Simulation summary

PET-MAD-S 1.6 (machine-learned potential) run on Na2Li2CaP2 (R-3m) (remark: without LO-TO splitting) finished: ω_max(Γ) = 407 1/cm
SCAN run on LuTlSe2 (R-3m) finished: theoretical lowest direct band-gap energy E_dir = 2.225 eV
r2SCAN meta-GGA run on Sr4SiGeO8 (F222) finished: Γ-point frequency of the computational cell's topmost phonon branch = 883.6 1/cm, mixing energy relative to Sr2GeO4 and Sr2SiO4 in the Fddd structure = 3.438 meV per atom
DFT (PBEsol) run on Zr6PtPd (Pm-3, No. 200) finished: lowest optical phonon frequency at Γ (imaginary shown as negative) = 96.07 1/cm, e-ph coupling constant = 1.048, mean free path le of conduction electrons at room temperature = 1.587 nm
HISS run on ScGaO3 (R-3c, No. 167) (remark: without LO-TO splitting) finished: ω_max(Γ) = 752 1/cm
r²SCAN+D3(BJ)-ATM run on ordered Mg0.25Cd0.25Zn0.5Se0.25S0.75 (Cm, No. 8) finished: volume per atom = 22.2 Å3/atom
HSEsol run on Pd9AlIn2 (Immm, No. 71) finished: DOS within ~0.4 eV of EF = 0.276 states/eV per atom
r2SCAN meta-GGA run on In4N2PSb (P3m1, No. 156), biaxially strained by -3% in the (0001) plane finished: volume per atom = 21.3 Å3/atom
r2SCAN meta-GGA run on LuO3 (Cmcm, No. 63), biaxially strained by +1% in the (001) plane (remark: without LO-TO splitting) finished: ω_max(Γ) = 1184 1/cm
rev-vdW-DF2 run on Al3N2P (P3m1, No. 156) finished: volume per atom = 13.5 Å3/atom
DFT (PBEsol) run on LaAlIn2O6 (R-3) finished: theoretical lowest direct band-gap energy E_dir = 2.682 eV
HSE06 hybrid DFT run on V2AlC MAX phase (P63/mmc, No. 194), +3% uniaxial strain parallel to [1-100] finished: volume per atom = 11.8 Å3/atom
WC run on CsHS (P21/m, No. 11) finished: volume per atom = 29.3 Å3/atom
OFR2 run on TiPtCuIn (F-43m) finished: formation energy from the elements = -0.50 eV atom⁻¹
DFT (PBEsol) run on MgO2 (Cmcm) finished: theoretical VBM–CBM gap = 1.46 eV; vs experiment: MgO2 (Pa-3): optical gap = 4.41 eV (nanostructure, UV-Vis absorption)
HSE06 hybrid DFT run on orthorhombic Cd2SnO4 finished: theoretical lowest direct band-gap energy E_dir = 2.113 eV
HSE06 hybrid DFT run on chalcopyrite AgGaS2 (I-42d, No. 122) finished: volume per atom = 21.8 Å3/atom; vs experiment: volume = 21.15 Å³/atom (diffraction)
RPA@r²SCAN run on BaAl2C2 (P-3m1, No. 164) finished: formation energy from the elements = -0.15 eV atom⁻¹
r2SCAN meta-GGA run on K2AsF5 (I4mm, No. 107) finished: formation energy from the elements = -2.66 eV atom⁻¹
MS-B86bl run on Zr6PtSb2 (P-62m), +3.6% biaxial strain in the (11-20) plane finished: DOS within ~0.2 eV of EF = 0.762 states/eV per atom, E(ε) − E(0) = 33.00 meV per atom, mean in-plane stress σ∥ (positive = tensile) = 6.335 GPa
PBEsol+SOC run on Mn2CoZn (P4mm, No. 99) finished: magnetization M = 1.68 Bohr magnetons per atom
HSE06 hybrid DFT run on Au2ZnGeTe2Se2 (P1, No. 1) finished: theoretical lowest direct band-gap energy E_dir = 1.927 eV
r2SCAN meta-GGA run on TaCo2Ni (P4/mmm), on the lattice of TaRh2Ni finished: magnetization M = 0.23 Bohr magnetons per atom
DFT (PBEsol) run on GaAl2P2As (I-4m2), +1.5% uniaxial strain along [110] finished: E(ε) − E(0) = 1.212 meV per atom, uniaxial stress σ (positive in tension) = 1.277 GPa
DFT (PBEsol) run on Pb3GeS4 (R-3m, No. 166) finished: B0 = 62 GPa
r2SCAN meta-GGA run on SrMgPdSnGe (C2221, No. 20) finished: average nearest-neighbor distance around Sn (CN = 5) = 2.776 angstrom
HSE06 hybrid DFT run on Pd3InSnSe2 (R-3m) finished: volume per atom = 19.9 Å3/atom
r2SCAN meta-GGA run on TiPtAuCu (I-4m2, No. 119) finished: directionally averaged bare plasma frequency = 1.959 eV, ωp (basal plane) = 2.292 eV, Drude plasma frequency for light polarized along c = 1.000 eV, direction-averaged ρλ = 47.32 10⁻¹⁶ Ω m², ρλ perpendicular to the c-axis = 37.01 10⁻¹⁶ Ω m², product of resistivity and electron mean free path along the c direction = 106.8 10⁻¹⁶ Ω m²
mBEEF run on GaAlB2N4 (R3m), +1% biaxial strain in the (0001) plane finished: volume per atom = 8.5 Å3/atom
DFT-LDA run on Mg2NiSi (P63/mmc, No. 194) finished: volume per atom = 15.0 Å3/atom
PET-OMat-S (machine-learned potential) run on Ba2SrMnReO8 (R3m, No. 160) finished: volume per atom = 16.9 Å3/atom
DFT (PBEsol) run on Ta6WPt (I4/mmm, No. 139) finished: DOS within ~0.2 eV of EF = 0.565 states/eV per atom, Voigt–Reuss–Hill shear modulus = 92.84 GPa, Hill-averaged Young's modulus = 246.4 GPa, C11 = 377.4 GPa, C12 = 160.7 GPa, C13 = 188.6 GPa